Simulation summary

calcium ruthenium phosphide CaRu2P2 (space group I4/mmm) by r²SCAN => ρλ product along [001] 14.39 10⁻¹⁶ Ω m²
copper oxide Cu2O (space group Pn-3m), uniaxial [001] strain of +1% by PET-OMat-S (machine-learned potential) => lowest zone-center optical phonon frequency (negative if imaginary) 41.79 1/cm
TiWRuIr (space group P4mm) by GGA-PBEsol => volume 14.8 A^3/atom
Heusler LiPd2Ge (space group Fm-3m) by r²SCAN+rVV10 => volume 13.6 A^3/atom
TaGa3 intermetallic (space group I4/mmm) by GGA-PBE => electronic DOS in a window of about ±0.2 eV centered on the Fermi energy 0.189 states/eV per atom, mean Fermi velocity ⟨vF⟩ 3.757 10⁵ m/s
yttrium aluminum silicide YAl2Si2 (space group P-3m1) by PET-OMAD-S (machine-learned potential) => elastic constant C44 53.18 GPa, Voigt-Reuss-Hill Poisson ratio ν_VRH 0.298, longitudinal sound velocity vl (polycrystalline) 6.220 km/s, speed of sound (shear waves, polycrystal) 3.335 km/s, Debye temperature from elastic wave velocities 411.3 K [experiment: Debye temperature 390 K (CaAl2Si2 type, polycrystal, calorimetric, sample contains up to 5% Al impurity, relaxation calorimetry)]
wurtzite InN (space group P63mc), +0.5% uniaxial strain along [0001] by GGA-PBEsol => volume 15.6 A^3/atom [experiment: unstrained InN (P63mc): volume 15.39 Å³/atom (diffraction)]
w-BN (space group P6_3mc) by GGA-PBEsol => a-axis lattice constant 2.542 Å, c 4.205 Å, D_calc 3.502 g/cm^3, mean distance to the closest neighbouring atom 1.560 Å [experiment: a = 2.549 Å (wurtzite, ceramic, X-ray diffraction), density 3.48 g/cm³ (wurtzite, 300 K)]